First-principles data

* HAsO3 in P21/c: HSE06 hybrid DFT volume 13 Å³ per atom
* Sc3AsS2 in Immm: r2SCAN meta-GGA density 4.06 g/cm³, energy above competing phases 6 meV/atom, cohesive energy 5.42 eV/atom, states at Fermi level 0.46 per eV per atom
* Cd5Te4Se in Imm2: r²SCAN+rVV10 bulk modulus 44 GPa
* tetragonal Ca2 N2 Si1 in P42/mbc: r2SCAN meta-GGA shear modulus 56 GPa, Young's modulus 139 GPa
* orthorhombic C1 N2 Pb1 in Pnma: r²SCAN+rVV10 net magnetic moment 0.0 μB per atom
* InSbO3 in R-3: r2SCAN meta-GGA electronic permittivity by r2SCAN 5.74
* 2H-WS2: rev-vdW-DF2 density 7.61 g/cm³, energy above competing phases -893 meV/atom [lab value: density = 7.5 g/cm³ (C7)]
* tetragonal Mg3 O8 Ta2 in I41/a: HSE06 hybrid DFT theoretical least direct gap 6.01 eV, theoretical band gap with spin-orbit coupling 5.96 eV, density 6.33 g/cm³, energy above competing phases 56 meV/atom
* La2PS in R-3m, (10-14) surface: r2SCAN meta-GGA adsorption energy of whole H2 in r2SCAN -0.12 eV
* Eu2CuH6 in I4/mmm: r2SCAN meta-GGA theoretical band gap 0.0 eV
* (001) orthorhombic P1 S2 Sc4 surface in Cmcm: r²SCAN+rVV10 work function 3.4 eV
* (10-12) hexagonal N3 Si1 Ti4 surface in P63/mmc: r²SCAN+rVV10 work function 3.4 eV
* (001) tetragonal Cu1 Ge3 La2 Ni4 surface in P-4m2: RPA, on RPBE's structures adsorption energy of CO in the RPA -1.96 eV
* rhombohedral Nb3 O24 P6 Sc1 in R3: r²SCAN+rVV10 volume 14 Å³ per atom
* rhombohedral Co2 Fe8 Si1 in R-3m: r2SCAN meta-GGA mean energy of a set of vacancies 1.58 eV
* orthorhombic Gd3 N1 Se3 in Pnma: r2SCAN meta-GGA density 7.17 g/cm³, energy above competing phases -5 meV/atom, cohesive energy 5.58 eV/atom
* orthorhombic N1 Ti1 Zr2 in Immm, Mn at infinite dilution: r2SCAN meta-GGA heat of solution of Mn 0.88 eV, heat of solution of Mn at saturation 1.14 eV, change of volume by one atom of Mn -3.3 Å³
* triclinic Fe2 Ge1 O5 in P-1: r²SCAN+U net magnetic moment 0.0 μB per atom
* orthorhombic Ca1 Na1 O6 Ta2 in Cmmm: r2SCAN meta-GGA density 7.14 g/cm³, energy above competing phases 36 meV/atom, cohesive energy 6.63 eV/atom, states at Fermi level 0.18 per eV per atom
* Al7C3N3 in P63mc, interstitial P: r2SCAN meta-GGA binding energy of one added P atom -3.05 eV, volume that one added P atom takes up 2.3 Å³, change of the cell's net moment with one P atom added 0.00 μB
* cubic Ca6 Hf1 O8 in Fm-3m: r²SCAN (on a learned potential's structures, which DFT didn't relax again where its forces were small, with any size correction from that potential's own relaxations) migration barrier for interstitial H along the easiest path 1.519 eV
* trigonal Al1 Ni1 Rh1 in P-3m1: r2SCAN meta-GGA energy of the cheapest swap of two unlike atoms -0.08 eV
* irarsite (IrAsS) in P213: r2SCAN meta-GGA net magnetic moment 0.0 μB per atom
* Ba3Al2Si3 in Cmcm, (010) surface: r2SCAN meta-GGA (remark: on (010), C next to Ba, H to Ba and Si) barrier to splitting adsorbed CH4 in r2SCAN 1.14 eV, barrier to splitting gaseous CH4 in r2SCAN 1.015 eV, energy of CH4's fragments side by side in r2SCAN 0.42 eV, transition-state energy for splitting CH4 in r2SCAN 1.01 eV
* (2-1-12) beta-Nb2C surface: r2SCAN meta-GGA surface energy 3.0 J/m²
* monoclinic Ag8 S8 Sn3 Te4 W1 in Cm: r²SCAN+rVV10 bulk modulus 37 GPa
* (11-1) monoclinic Al1 Ge2 La2 surface in C2/c: r²SCAN+rVV10 work function 3.1 eV
* pseudobrookite MgTi2O5: r2SCAN meta-GGA elongation of the equilibrium shape 1.14, flatness of the equilibrium shape 1, share of the equilibrium shape on its main form of face 51 %, mean surface energy of the equilibrium shape 0.894 J/m², formation energy of a 5 nm particle -3.186 eV per atom, sphericity of the equilibrium shape 0.86
* trigonal Nb4 O15 Sr5 in P-3c1: r2SCAN meta-GGA depth of the self-trapped hole's level 2.10 eV, hole self-trapping energy 0.75 eV
* orthorhombic ZnGeN2 in Pna21: r2SCAN meta-GGA density 6.07 g/cm³, energy above competing phases -229 meV/atom, cohesive energy 4.07 eV/atom
* olivine-type Ca2SiS4: an estimate of Ce³⁺'s light (PBEsol ΔSCF and a learned potential's force constants, scaled to measurement) estimated energy of Ce³⁺'s 5d-4f emission 2.42 eV
* triclinic Re1 S1 Se1 in P-1: HSE06 hybrid DFT theoretical least direct gap 1.88 eV [lab value: Re1 S1 Se1 (alloy, P-1): optical gap = 1.39 eV (exciton peak in optical absorption)]